Compound; Space group; System; Method; Remark; Result; measured
AlVO4; P-1; -; r2SCAN+U; -; "mass density 3.33 g cm⁻³; formation energy with respect to competing phases -32 meV per atom"; -
Ca1 P2 Sr2; Pnma; -; DD-RSH-CAM with spin-orbit coupling; -; calculated difference between the lowest direct and fundamental band gaps (E_dir − E_g) in DD-RSH-CAM 0.00 eV; -
Ba3 O12 Ta4; Im-3m; (411) facet; DFT-r2SCAN; -; γ_surf 1.23 J/m2; -
Al4 In1 Sb5; Imm2; -; DFT-r2SCAN; -; ΔE_f -0.26 eV per atom; -
β-HgS; F-43m; -; r2SCAN+rVV10; -; average volume per atom 25.6 Å3/atom; volume 25.05 Å³/atom (diffraction)
BaAu5; P6/mmm; compare: mixture; LDA against the same mixture relaxed again; -; formation energy with respect to competing phases (LDA) -63 meV per atom; -
Sb32 Sm16 Yb1 Zn7; I-42m; -; r2SCAN+rVV10; -; average volume per atom 27.3 Å3/atom; -
beta-HfF4; -; -; DFT-r2SCAN; -; "E_ads of CO (this calculation's functional) -0.33 eV; bond length of adsorbed CO 1.118 Å"; -
Cu8 Li3; P-1; (1-22) facet; DFT-r2SCAN; -; vacuum work function 4.04 eV; -
C15 Laves phase CeIr2; -; (111) facet; DFT-r2SCAN; -; γ_surf 1.85 J/m2; -
TmIr; Pm-3m; -; DFT-r2SCAN; "4f moments left out; the magnetic order is undecided"; net magnetization 0.03 μ_B/atom; -
Be1 Cu4 Sm1; P-6m2; -; DFT-r2SCAN; 4f moments left out; net magnetization 0.00 μ_B/atom; -
O3 Sr1 Zr1; Cmcm; -; r2SCAN+rVV10; -; "degree of elongation of the equilibrium particle shape 1.03; equilibrium morphology flatness 1.05; percentage of total facet area from the dominant form in the equilibrium morphology 21 %; mean surface energy of the equilibrium morphology 1.51 J/m2; energy of formation for a particle 5 nanometres in size -3.479 eV per atom; degree of sphericity of the equilibrium crystal habit 0.93"; -
Cs1 Se2 Sm1; R-3m; -; r2SCAN+rVV10; -; ΔE_f -2.04 eV per atom; -
AgGePS; Pca21; -; DFT-HSE06; -; calculated VBM–CBM gap 1.67 eV; -
Al8C32PN15H32Br24; P1; -; r2SCAN+D4; -; net magnetization 0.00 μ_B/atom; -
Li4 O24 Ti11; P1; -; DFT-r2SCAN; -; ΔE_f -3.15 eV per atom; -
Ca1 Pd3 Sn2; C2/m; (11-3) facet; RPBE; -; "C adsorption energy (RPBE) 3.178 eV; DFT-RPBE CH3 adsorption energy 0.78 eV; relative adsorption energy E_ad(C) − E_ad(CH3) at the RPBE level 2.40 eV"; -
O40 S8 Tc1 Ti7; P1; -; DFT-r2SCAN; -; calculated VBM–CBM gap 1.75 eV; -
In1 Mg2 N4 Sb1; Pmn2_1; -; DFT-r2SCAN; -; "shear modulus 64 GPa; modulus of elasticity 166 GPa"; -
Cs4 P8 Pr1 S28 Sc3; C2; -; HSEsol; 4f moments left out; net magnetization 0.00 μ_B/atom; -
Ta2MnFe3; P63/mmc; (20-23) surface; DFT-r2SCAN; -; γ_surf 2.95 J/m2; -
Ba3Al2Si3; Cmcm; -; DFT-r2SCAN; -; bulk modulus B_0 34 GPa; -
PbBi8Ge7Se20; P3m1; -; r2SCAN+rVV10; -; "mass density 6.92 g cm⁻³; formation energy with respect to competing phases 41 meV per atom; cohesion energy 3.28 eV per atom"; -